Within DFT (PBE), the (001) surface of MnP-type NiSi (Pnma) (8.4 Å film) is found to have a work function of 4.51 eV. As measured, NiSi (Pnma) has a work function of 4.82 eV.

Within DFT (PBEsol), a (001)-oriented MoCo₂B₄ surface (Immm) (12.4 Å film) is found to have a work function of 5.14 eV.

Within DFT (PBE), a (100)-oriented MnP-type ZrTe surface (11.1 Å film) is found to have a work function of 4.56 eV.

Within rev-vdW-DF2, a sheet of rhombohedral graphite (C) (R-3m) (3 layers) is found to have a work function of 4.45 eV. Experiment gives C (graphene monolayer, P63/mmc) a work function of 4.47 eV (monolayer, UPS).

A 2D sheet of HfTaPtSe₆ was studied in DFT-LDA, where its work function equals 4.80 eV.

Within rev-vdW-DF2, a 2D sheet of ordered HfS₀.₅Se₀.₅Te (Cm) (4 layers) (remark: doubtful) is found to have a work function of 4.95 eV.

Within DFT (PBEsol), the (111) surface of Cu3Pt (Pm-3m) (4.2 Å film) (remark: doubtful: the k-mesh, or the interpolation on it, may be too coarse) is found to have a work function of 5.17 eV.

Within DFT (PBE), a (112̄0)-oriented Ag₃Ge surface (P6̄m2) (8.6 Å film) is found to have a work function of 4.08 eV.

Within PBE+D3(BJ), a 2D sheet of Cu₃Bi₂ (P3̄m1) (3 layers) is found to have a work function of 4.14 eV.

Within DFT (PBE), a (110)-oriented TaNiSi surface (F4̄3m) (6.0 Å film) is found to have a work function of 4.67 eV.

Within DFT (PBEsol), a (112̄0)-oriented ω-Ti surface (11.3 Å film) is found to have a work function of 4.50 eV. In the lab, Ti (P63/mmc) shows a work function of 4.09 eV (mean of literature values).

The (11-20) surface of TaNb3N4 (P-6m2) (5.9 Å film) was studied in DFT (PBE), where its work function equals 3.56 eV.

Within DFT (PBEsol), a (0001)-oriented hexagonal NbSi₂ surface (6.6 Å film) is found to have a work function of 4.14 eV. In the lab, NbSi2 (P6222) shows a work function of 4.34 eV.

A 2D sheet of TiSnS₂Se₂ was studied in DFT-LDA, where its work function equals 6.08 eV.

Within DFT (PBEsol), a (101̄0)-oriented delafossite CuInO₂ surface (R3̄m) (5.7 Å film) is found to have a work function of 5.57 eV.

The (001) surface of Cu5Zn2 (C2/m) (17.5 Å film) was studied in DFT-LDA, where its work function equals 4.72 eV.